First-principles data

## MgCuAl2 (010) in No. 63, outermost layer Mg, subsurface 2 Al
DFT-r2SCAN results
tensile surface stress averaged over directions: 0.0 N/m

## AgCd2GaS4 in No. 31, vacant S site, at (0.23, 0.67, 0.61) on the 4b Wyckoff position
DD-RSH-CAM results
remark: further charges may be stable
transition level above valence band (+2/0): 1.56 eV
transition level below conduction band (+2/0): 1.26 eV

## SrCaZnSbAs in Cmc21, (010) surface, ending in Sr over As
r²SCAN+rVV10 results
theoretical gap at face: 0.49 eV

## Tb2Co3Si5 in C2/c
DFT-r2SCAN results
volume: 14.7 Å³ per atom
measured: volume 14.81 Å³/atom (diffraction)

## Te3SeO8 (100) in No. 2, outermost layer O, subsurface O, a half-occupied layer of Te and SeO, from the bulk band edges
DFT-HSE06 results
electron affinity: 2.86 eV

## 3R-MoTe2 in No. 160, F-for-Te substitution, site 3a: 0 0 0.25
r²SCAN+rVV10 with HSE06 band edges results
transition level above valence band (+1/0): 0.78 eV
transition level below conduction band (+1/0): 0.46 eV
transition level above valence band (0/-1): 1.22 eV
transition level below conduction band (0/-1): 0.02 eV

## Ba2ZnTeO6 in Fm-3m, (110) surface, ending in 2 O over Ba2ZnTeO2
DFT-r2SCAN results
outer atoms move out from slab middle (O): -0.13 Å

## SrHg3 in No. 194, neutral vacant Sr site, strontium chemical potential at its upper limit
DFT-r2SCAN results
formation energy: 2.15 eV